Computed values

We ran optB88-vdW//rev-vdW-DF2 on Co2Al5 (P63/mmc) and found that its enthalpy of formation is -0.47 eV atom⁻¹. In the lab, it shows a formation enthalpy of -290 kJ/mol (experimental value quoted from de Boer et al.).

We ran r2SCAN on an O interstitial next to a C interstitial ($\mathrm{O_{i}}$–$\mathrm{C_{i}}$) in Si (charge 0, Cs symmetry, local vibrational mode: the highest of 5) and found that its ¹²C→¹³C isotope shift of the harmonic frequency for the defect's C atom is -37.7 cm-1 and its Δω$_{harm}$ (²⁸Si→³⁰Si, one Si at 1.78 Å from defect C) is -2.6 cm-1.